Calculated properties

Within PET-OMat-S (machine-learned potential), CsHg<sub>4</sub>K<sub>3</sub>Sb<sub>4</sub> (P2/m, monoclinic) (+4.5% uniaxial strain along [100]) is found to have an E(ε) − E(0) of 10.90 meV atom⁻¹ and a tension-positive uniaxial stress of 1.973 GPa.
Within LDA, S<sub>3</sub>Se<sub>3</sub>Sn<sub>2</sub>Ti (P3m1, trigonal) is found to have a density of states within about 0.2 eV of the Fermi energy of 0.103 states/eV per atom.
Li3Fe4CdO8 (C2/m) was studied in r2SCAN, where its net spin moment equals 0.57 Bohr magnetons per atom.
CHgRu<sub>3</sub> (Pm-3m, cubic) (on the lattice of Fe3HgC) was studied in PBE, where its density of states within about 0.2 eV of the Fermi energy equals 1.111 states/eV per atom.
C<sub>4</sub>Si<sub>3</sub>Sn (P3m1, trigonal) was studied in PET-OMat-S+D3(BJ) (machine-learned potential), where its V/N equals 11.6 Å^3/atom.
WC-type niobium(III) nitride (P-6m2, hexagonal) (at 3 GPa) was studied in r2SCAN, where its unit-cell edge length a equals 2.943 Å, its c lattice constant equals 2.869 Å, its D<sub>calc</sub> equals 8.247 g/cm3, its average nearest-neighbor distance equals 2.224 Å, its shortest N–neighbor distance in the first coordination shell equals 2.224 Å and its longest N bond length in the first coordination shell equals 2.224 Å. When NbN (WC type, P-6m2) at ambient pressure is measured, a = 2.95 Å (Nb-rich limit of homogeneity range). When NbN (hexagonal) at ambient pressure is measured, the density is 8.4 g/cm³.
Within PBE+D3, LaAlO<sub>3</sub> (lanthanum aluminium oxide) (Imma, orthorhombic) is found to have a V/N of 11.0 Å^3/atom. In experiments on LaAlO3 (Pm-3m), the volume is 11.08 Å³/atom (diffraction).
Within r2SCAN, cubic SrSnO3 (Pm-3m) (remark: doubtful) is found to have a hole effective mass m<sub>h</sub>* harmonically averaged over directions of 1.067 mₑ.